* H2InTiO4 in Pm, #6: PBE cell volume per atom 10 Å3/atom
* Ru2Ni5Ge2Si2 in P3m1: MACE-MPA-0 (machine-learned potential) cell volume per atom 13 Å3/atom
* ZrMoCN in P-3m1, #164, -1.5% biaxial strain in the (0001) plane: PBEsol cell volume per atom 11 Å3/atom
* Cr3Mn3Pt2 in P-6m2, #187: MACE-MPA-0 (machine-learned potential) cell volume per atom 13 Å3/atom
* ordered Ta0.5Nb0.5P in C2, #5: PET-OMat-S (machine-learned potential) cell volume per atom 16 Å3/atom
* ordered Hg0.5Zn0.5O in P3m1, #156: MACE-MPA-0 (machine-learned potential) cell volume per atom 15 Å3/atom
* ordered Sn0.25Si0.75O2 in P3, #143: SevenNet-0+D3(BJ) (machine-learned potential) cell volume per atom 17 Å3/atom
* In3AsSb2 in I-4m2, #119, +2.25% biaxial strain in the (001) plane: r2SCAN cell volume per atom 34 Å3/atom
* PtAu in P4/mmm, -0.5% biaxial strain in the (110) plane: revPBE cell volume per atom 17 Å3/atom
* SnSiC2 in P-4m2, +3% biaxial strain in the (110) plane: PBEsol cell volume per atom 13 Å3/atom
* Li2TaNbO6 in R-3, #148, -1% biaxial strain in the (10-10) plane: MACE-MPA-0 (machine-learned potential) cell volume per atom 11 Å3/atom
* K2Cd3Te4 in P-43m, #215, at 1 GPa: PET-OMAD-S (machine-learned potential) cell volume per atom 37 Å3/atom
* wurtzite InP in P63mc: MACE-MPA-0 (machine-learned potential) cell volume per atom 27 Å3/atom; vs experimental value: InP (F-43m): volume = 25.27 Å³/atom (diffraction)
* YFeSi2O7 in C2: PBE+U cell volume per atom 12 Å3/atom
* Mg3GaN in Pm-3m, #221: PET-MAD-S 1.6 (machine-learned potential) cell volume per atom 15 Å3/atom
* MgCdSSe in R3m, #160: PBEsol cell volume per atom 25 Å3/atom
* copper(I) tetrachloroaluminate in P2/m, #10, -1.2% uniaxial strain along [100]: PET-OMat-S+D3(BJ) (machine-learned potential) cell volume per atom 20 Å3/atom; vs experimental value: unstrained CuAlCl4 (Pna21): volume = 25.06 Å³/atom (293 K, diffraction)
* Te in C2/m: PBE cell volume per atom 33 Å3/atom; vs experimental value: Te (P3121): volume = 33.99 Å³/atom (diffraction)
* La2MnCoSi2 in P-4m2, #115, +1% biaxial strain in the (001) plane: SevenNet-0 (machine-learned potential) cell volume per atom 21 Å3/atom
* In6NP3Sb2 in P3m1, #156, -0.8% uniaxial strain along [1-100]: PBE cell volume per atom 28 Å3/atom
* rutile (titanium dioxide): PBEsol cell volume per atom 10 Å3/atom; vs experimental value: volume = 10.41 Å³/atom (diffraction)
* AlAgSTe in Pmm2: AM05 cell volume per atom 26 Å3/atom
* Ga7AlAs8 in Cm, +2% biaxial strain in the (100) plane: PBE cell volume per atom 25 Å3/atom
* thiospinel ZnCo2S4, +1.2% biaxial strain in the (110) plane: PET-OMAD-S (machine-learned potential) cell volume per atom 15 Å3/atom
* Ca2Cr2Rh3C4 in Fmmm, #69: PBE cell volume per atom 13 Å3/atom
* 8H-zinc sulphide, +1% biaxial strain in the (10-10) plane: PBEsol cell volume per atom 19 Å3/atom; vs experimental value: unstrained ZnS (8-layer polytype, P63mc): volume = 19.71 Å³/atom (diffraction)
* Cd3Ga in R-3m, #166: LAK cell volume per atom 23 Å3/atom
* ordered Ga0.5Al0.5N in P3m1, #156, at 20 GPa: PET-OMAD-S+D3(BJ) (machine-learned potential) cell volume per atom 10 Å3/atom
* calcium hexaboride in Pm-3m, #221, -1.5% uniaxial strain along [001]: r2SCAN cell volume per atom 10 Å3/atom; vs experimental value: unstrained CaB6 (Pm-3m): volume = 10.21 Å³/atom (diffraction)
* TiGeSi in F222, +0.5% biaxial strain in the (001) plane: MACE-MPA-0 (machine-learned potential) cell volume per atom 15 Å3/atom
* BaBiS2Br in I4mm: PBEsol cell volume per atom 31 Å3/atom
* Al2CO in P-6m2: PBEsol cell volume per atom 11 Å3/atom